compound & space group & system & theory & theoretical band gap [eV] & experimental value \\
\hline
Zr2TiPd4Sb4 & I-42m & - & DFT (LDA) & 0.53 & - \\
CaAgGe2 & P21/m & - & DFT (LDA) & 0.00 & - \\
Mg2ScSn3 & Cmmm & (100) surface, 6.7 Å film & r2SCAN+D3(BJ)-ATM & 0.00 & - \\
(100) tetragonal Ba$_{2}$IrO$_{4}$ surface & I4/mmm & 4.0-Å-thick slab & DFT (LDA) & 0.00 & Ba2IrO4 (I4/mmm): band gap = 0.11 eV (film, 295 K, optical absorption edge) \\
Fr2ZnCdSbAs & Cm & - & hybrid DFT (HSE06) & 0.16 & - \\
(100) monoclinic FeCo$_{4}$Ge surface & C2/m & 14.9-Å-thick slab & hybrid DFT (HSE06) & 0.00 & - \\
(100) tetragonal BaCaPt surface & P4/nmm & 9.4-Å-thick slab & HSE03 & 0.00 & - \\
(110) tetragonal LaRhP surface & I4$_{1}$md & 4.3-Å-thick slab & hybrid DFT (HSE06) & 0.00 & bulk LaRhP (I41md): band gap = 0 eV (a metal, no gap) \\
orthorhombic Fe$_{6}$Ga$_{4}$Si$_{3}$Ge$_{5}$ & Amm2 & - & hybrid DFT (HSE06) & 0.00 & - \\
SrTeF6 & C2/m & (100) surface, 8.9 Å film & HISS+SOC & 6.94 & - \\
IrRh$_{2}$In$_{3}$ & - & thin (010)-oriented layer, slab thickness ca. 13 Å, Miller indices {110} referred to the underlying cubic lattice & SG4 & 0.00 & - \\
(11$\bar{2}$0) hexagonal KZnP surface & P6$_{3}$/mmc & 6.1-Å-thick slab & HISS & 2.00 & - \\
rhombohedral Li$_{2}$HfCl$_{6}$ (lithium hexachlorohafnate) & R$\bar{3}$ & two-dimensional (2D) nanosheet, 1-layer & HISS & 6.43 & - \\
(11$\bar{2}$0) rhombohedral Sc$_{4}$Pt$_{3}$Ga surface & R$\bar{3}$m & 4.6-Å-thick slab & hybrid DFT (HSE06) & 0.00 & - \\
(101) tetragonal CaRuB surface & P4/nmm & 10.6-Å-thick slab & DFT (r2SCAN) & 0.00 & - \\
tetragonal ordered Cd$_{0.8}$Zn$_{0.2}$Se & I$\bar{4}$ & - & DFT (r2SCAN) & 1.14 & - \\